Simulation summary

* Y3In2AlN6 (No. 99): HSE03 computed electronic band gap 1.2 eV
* Bi2SeTe2, two-dimensional (2D) nanosheet: AM05 (remark: doubtful) electron affinity 4.9 eV
* FeCoTe2 (No. 44), biaxially strained by +1.2% in the (001) plane: DFT-PBEsol d_max from Te to its first coordination shell 2.658 Å, out-of-plane strain normal to (001) -0.951 %
* SiGe7 (No. 215): r2SCAN+rVV10 G_VRH 57.43 GPa, Hill-averaged Young's modulus 138.8 GPa, stiffness matrix element C11 136.2 GPa, stiffness matrix element C12 50.85 GPa, stiffness matrix element C44 70.07 GPa
* ruthenium monosilicide (RuSi) (No. 194), starting from the wurtzite structure: MACE-MPA-0 (machine-learned potential) formation energy per atom -0.1 eV per atom [measured: RuSi (phase not stated): formation enthalpy -15.9 kcal/mol (298 K)]
* SnWO5 (No. 31): DFT-r2SCAN harmonic mean of the directional hole effective masses 2.696 m_e
* Al5BN6 (R3), +0.5% biaxial strain in the (0001) plane: DFT-PBEsol length of lattice vector a 5.270 Å, c 14.47 Å, theoretical density 3.287 g/cm^3, average nearest-neighbor distance 1.764 Å, smallest first-neighbour distance of aluminum 1.832 Å, d_max from Al to its first coordination shell 1.949 Å
* scandium tantalate (ScTaO4) (No. 115): DFT-PBE formation energy per atom -3.0 eV per atom
* YScAl2N4 (No. 12): PET-OMAD-S (machine-learned potential) formation energy per atom -1.5 eV per atom
* NbReS2Se2 (No. 160): MACE-MPA-0 (machine-learned potential) (remark: doubtful: it includes the strain energy of another functional's geometry) formation energy per atom -0.5 eV per atom
* TaSiC2 (No. 156), biaxially strained by -0.5% in the (0001) plane: DFT-PBE out-of-plane strain normal to (0001) 0.279 %
* β-cristobalite silicon dioxide (No. 227), uniaxial strain ∥ [111]: +2.4%: DFT (LDA) V/N 17 Å^3/atom [measured: unstrained SiO2 (Fd-3m): volume 15.04 Å³/atom (diffraction)]
* InGaAs2 (P3m1): MACE-MPA-0 (machine-learned potential) formation energy per atom -0.3 eV per atom
* Mg4SiGe (R-3m), -0.8% biaxial strain in the (0001) plane: DFT-PBE length of lattice vector a 4.481 Å, c 22.18 Å, theoretical density 2.557 g/cm^3, average nearest-neighbor distance 2.748 Å, smallest first-neighbour distance of germanium 2.752 Å, d_max from Ge to its first coordination shell 2.779 Å
* SrTi2SnO6 (No. 123): DFT-PBE electron band mass 0.60 m_e
* RuNiSi2 (No. 4), biaxially strained by -0.8% in the (100) plane: PET-OMat-S (machine-learned potential) (remark: without LO-TO splitting) highest-frequency Γ mode without LO–TO splitting 435 1/cm
* B2 AgZn: PBEsol+SOC electronic density of states near the Fermi level (within about 0.2 eV) 0.249 states/eV per atom, mean magnitude of the group velocity on the Fermi surface 13.93 10⁵ m/s
* Mg2CuCd (Fm-3m): DFT-PBEsol V/N 18 Å^3/atom
* Pb3Ti2SnO9 (No. 8), (001) biaxial strain, ε_∥ = +1.5%, ε_⊥ = 0: DFT-PBE harmonic mean of the directional hole effective masses 0.735 m_e, elastic strain energy 3.098 meV atom⁻¹, mean in-plane normal stress in the tension-positive convention 2.536 GPa
* PtZrTiS6, two-dimensional (2D) nanosheet, under an in-plane biaxial strain of +0.75%: RPBE E_vac − E_VBM 6.1 eV
* SnGeO4 (No. 65), [010]–[001] shear strain: +0.75%: SevenNet-0 (machine-learned potential) wavenumber of the lowest-lying optical phonon at the Brillouin zone centre (negative if imaginary) 133.6 1/cm
* molybdenum (Mo) (No. 229): DFT-r2SCAN incompressibility 274 GPa [measured: bulk modulus 272.5 GPa (300 K)]
* CdZnTe2 (No. 156), biaxially strained by -0.8% in the (0001) plane: DFT-PBE (remark: without LO-TO splitting) highest-frequency Γ mode without LO–TO splitting 164 1/cm
* dicobalt phosphide (Co2P) (No. 225): PET-OMat-S (machine-learned potential) V/N 11 Å^3/atom [measured: Co2P (Pnma): volume 10.92 Å³/atom (diffraction)]